Calculations on Fe2Pt2Co3 in I4/mmm, tetragonal with MACE-MPA-0 (machine-learned potential) yield a Hill-averaged shear modulus G_H of 86.05 GPa, a Young's modulus (Voigt–Reuss–Hill average) of 225.1 GPa, an elastic constant C11 of 369.9 GPa, an elastic constant C12 of 70.02 GPa, an elastic constant C13 of 164.4 GPa and an elastic constant C33 of 229.2 GPa.

With Stillinger-Weber (force field), we obtain for CdS in P63mc (on the lattice of CdSe) a Hill-averaged shear modulus G_H of 36.07 GPa, a Young's modulus (Voigt–Reuss–Hill average) of 85.23 GPa, an elastic constant C11 of 94.58 GPa, an elastic constant C12 of 21.64 GPa, an elastic constant C13 of 17.59 GPa and an elastic constant C33 of 98.62 GPa. Experiment gives unstrained CdS (P63mc) a shear modulus of 15 GPa, a Young's modulus of 42 GPa and a C11 of 90.7 GPa. Experiment gives unstrained CdS (hexagonal (6mm), P63mc) a C13 of 46.4 GPa (single crystal). Experiment gives unstrained CdS (hexagonal, P63mc) a C12 of 53.2 GPa (single crystal, constant electric field). Experiment gives unstrained CdS (hexagonal, class 6mm, P63mc) a C33 of 93.8 GPa.

Calculations on ordered Sn1.5Ge0.5C in Cmc2_1, orthorhombic with PET-MAD-S 1.6 (machine-learned potential) yield a Hill-averaged shear modulus G_H of 52.41 GPa, a Young's modulus (Voigt–Reuss–Hill average) of 132.4 GPa, a ν (Hill average) of 0.263, an empirically estimated Vickers hardness of 7.914 GPa, a longitudinal sound velocity v_l (polycrystalline) of 5.034 km s⁻¹ and an isotropic aggregate V_S of 2.854 km s⁻¹.

Calculations on Ba2SrZr3O9 in P4/mmm, tetragonal with DFT-PBE yield a Hill-averaged shear modulus G_H of 90.16 GPa, a Young's modulus (Voigt–Reuss–Hill average) of 225.5 GPa, an elastic constant C11 of 297.0 GPa, an elastic constant C12 of 78.18 GPa and an elastic constant C13 of 76.89 GPa.